First-principles data

With r2SCAN+SOC, we obtain for monoclinic LaYRh₂ in Pm, monoclinic a density of states within about 0.4 eV of the Fermi energy of 0.445 states/eV per atom and a ΔH_mix relative to LaRh (Cmcm) and YRh (Cmcm) of 11.86 meV per atom. With MACE-MPA-0+D3(BJ) (machine-learned potential), we obtain for cubic Cd₃ZnO₄ in P4̄3m, cubic ((110) biaxial strain, ε_∥ = +1%, ε_⊥ = 0) an E_strained − E_unstrained of 2.171 meV per atom and an average in-plane stress (tensile positive) of 2.210 GPa. Calculations on monoclinic Ag₃TaS₂Te₂ in C2, monoclinic with PBEsol yield a crystallographic density D_x of 6.547 g/cm3, an average nearest-neighbor distance of 2.441 Å, a cell length a of 13.05 Å, a cell length b of 5.942 Å, a unit cell dimension c of 5.961 Å and a ∠(a, c) of the conventional cell of 115.3 °. With evGW0@r2SCAN, we obtain for monoclinic Y₅InN₆ in P2/m, monoclinic (biaxially strained by +2.4% in the (010) plane) a theoretical band gap of 1.18 eV. Calculations on monoclinic Ca₆Al₂C in C2/m, monoclinic with PBEsol yield a density of states within about 0.2 eV of the Fermi energy of 1.185 states/eV per atom. With AM05, we obtain for cubic Sr₄O₃ in P4̄3m, cubic a theoretical band gap of 0.54 eV. With LAK, we obtain for rhombohedral HfMn₃CuZn in R3m, rhombohedral a density of states within about 0.4 eV of the Fermi energy of 0.833 states/eV per atom. With rVV10, we obtain for trigonal GeGa₄STe₆ in P3̄m1, trigonal an enthalpy of formation of -0.16 eV atom⁻¹. Calculations on rhombohedral GaAl₄P₄Bi in R3m, rhombohedral with PBEsol+D3(BJ) yield a density of states within about 0.2 eV of the Fermi energy of 0.093 states/eV per atom. Calculations on orthorhombic MnIrPtAu in Pmmm, orthorhombic with PBEsol (remark: not the ground state) yield a net magnetization of 0.97 μB per atom. With optB86b-vdW, we obtain for cubic ZrIrAuIn in F4̄3m, cubic a volume of 18.3 Å³/atom. With PBEsol, we obtain for CaAg3Ga2 in Cmmm a density of states within about 0.2 eV of the Fermi energy of 0.343 states/eV per atom, a modulus of rigidity (Hill average) of 36.12 GPa, a Young's modulus (Voigt–Reuss–Hill average) of 94.23 GPa, a Hill-averaged Poisson ratio of 0.304, a longitudinal sound speed in the polycrystalline material of 4.185 km/s and a speed of sound (shear waves, polycrystal) of 2.219 km/s. Calculations on Hf4PbGe in I422 with HSE06 yield a density of states within about 0.2 eV of the Fermi energy of 0.310 states/eV per atom. With PBEsol, we obtain for Hg3ZnSTe3 in R3m (-1.2% biaxial strain in the (11-20) plane) a volume of 29.9 Å³/atom. With optB88-vdW, we obtain for tetragonal ScNb₂Si₂ in P4/mbm, tetragonal an enthalpy of formation of -0.64 eV atom⁻¹. With r2SCAN, we obtain for Ir2PdAl3 in P4/mmm a ρ_ab (phonon-limited, 300 K) of 6.755 μΩ cm, a phonon-limited electrical resistivity ρ_c at 300 K of 4.882 μΩ cm, an electron-phonon coupling constant λ of 0.175 and an electron mean free path at 300 K of 38.49 nm. With r2SCAN+D3(BJ), we obtain for hexagonal titanium disulphide in P6₃mc, hexagonal (biaxially strained by +0.8% in the (0001) plane) a cell length a of 3.431 Å, a unit cell dimension c of 11.56 Å, a crystallographic density D_x of 3.154 g/cm3, an average nearest-neighbor distance of 2.421 Å, a smallest first-neighbour distance of sulfur of 2.420 Å and a longest S bond length in the first coordination shell of 2.424 Å. When unstrained TiS2 (P-3m1) is measured, the density is 3.28 g/cm³. Calculations on triclinic Cu₂ZnGeTe₂Se₂ in P1, triclinic with B3LYP yield a theoretical lowest direct band-gap energy E_dir of 1.143 eV. Calculations on triclinic AsCl₂Br in P1, triclinic (under an applied pressure of 8 GPa) with HSE06+D3 yield a theoretical band gap of 2.11 eV. With B1WC, we obtain for trigonal Ba₂CN₂F₂ in P3̄m1, trigonal a theoretical lowest direct band-gap energy E_dir of 5.042 eV. Calculations on zinc-blende gallium mononitride in F4̄3m, cubic (+2.4% shear deformation between [110] and [001]) with LDA yield a theoretical band gap of 1.65 eV. Experimentally, unstrained GaN (zincblende, F-43m) has a band gap of 3.3 eV (low temperature). With HSE06, we obtain for orthorhombic MgCdSeS in Pmm2, orthorhombic ((001) biaxial strain, ε_∥ = -2.25%, ε_⊥ = 0) (remark: without LO-TO splitting) a maximum zone-center phonon frequency (no LO-TO splitting) of 290 1/cm. With PBEsol, we obtain for rhombohedral In₃Al₄As₇ in R3m, rhombohedral a volume of 25.0 Å³/atom. With r2SCAN-L, we obtain for tetragonal zinc carbodiimide in I4̄m2, tetragonal a volume of 13.1 Å³/atom. When ZnCN2 (I-42d) is measured, the volume is 13.16 Å³/atom (293 K, diffraction).